Computed values

BaMg2O3 in Immm, at 8 GPa / PBEsol / lowest Γ-point phonon frequency excluding acoustic modes (imaginary reported as negative) 127.4 cm⁻¹ / directionally averaged lattice thermal conductivity κ$_{L}$ at 300 K 13.61 W/m·K / mean κ$_{lat}$ of the monoisotopic crystal at T = 300 K 13.91 W/m·K
wurtzite-kesterite ZnCu$_{2}$SiS$_{4}$, (100)-plane biaxial strain: +2.4%, cell clamped out of plane / PBEsol / lowest Γ-point phonon frequency excluding acoustic modes (imaginary reported as negative) 70.23 cm⁻¹ / direction-averaged optical dielectric constant 7.776 / directionally averaged long-wavelength refractive index 2.788
Au$_{2}$MgSe$_{4}$ in I4$_{1}$/a, #88 / PBEsol0 / calculated E$_{gap}$ 1.39 eV
GaAl2PBi2 in Imm2 / TM / E$_{f}$ 0.03 eV/atom
AlGaScN$_{3}$ in I4mm, #107 / r2SCAN / lowest Γ-point phonon frequency excluding acoustic modes (imaginary reported as negative) 121.6 cm⁻¹
Mg$_{4}$GeSe$_{5}$ in I4/m, #87, +1.5% equibiaxial strain in (001) / MACE-MPA-0 (machine-learned potential) / strain energy 3.882 meV/atom / mean biaxial stress (tension positive) 1.862 GPa
TaNiSi in F-43m, +1% biaxial strain in the (001) plane / r2SCAN / density 9.867 g/cm3 / ⟨d$_{NN}$⟩ 2.446 angstrom / min. Ni–1NN distance 2.446 angstrom / distance from Ni to its farthest first-shell neighbor 2.446 angstrom / strain perpendicular to the (001) plane -0.978 %
ordered Mg$_{0.5}$Hg$_{0.5}$S$_{0.75}$Se$_{0.25}$ in P3m1, #156 / PET-OMat-S (machine-learned potential) / average volume per atom 25.9 Å3/atom
V$_{2}$BaO$_{6}$ in C222, #21 / WC (remark: doubtful: it includes the strain energy of another functional's geometry) / E$_{f}$ -2.60 eV/atom [experiment: formation enthalpy = -2280 kJ/mol (298 K, thermochemical tables)]
LaPdMnGe2 in I-4m2 / PBEsol / calculated E$_{gap}$ 0.00 eV
ordered In$_{0.5}$Ga$_{0.5}$S in R3m, #160, uniaxially strained by -1% along [0001] / r2SCAN+D4 / calculated direct gap E$_{g}$,dir 1.472 eV
ordered Hf$_{2.5}$Zr$_{0.5}$Rh$_{2}$Cu in I4/mmm, #139 / PET-MAD-S 1.6 (machine-learned potential) / E$_{f}$ -0.61 eV/atom
BeK$_{2}$GeCl$_{6}$ in R3, #146 / r2SCAN+SOC / electron effective mass m* 1.13 m0
SrBeSbH in P3m1 / r2SCAN / calculated E$_{gap}$ 1.74 eV
GaAgY$_{4}$ in P4/mmm, #123 / PBEsol (remark: without LO-TO splitting) / maximum zone-center phonon frequency (no LO-TO splitting) 152 cm⁻¹
NaNbTe2 in No. 187 / WC+SOC (remark: doubtful: the gap is so narrow that the bands may be inverted) / electron effective mass m* 0.50 m0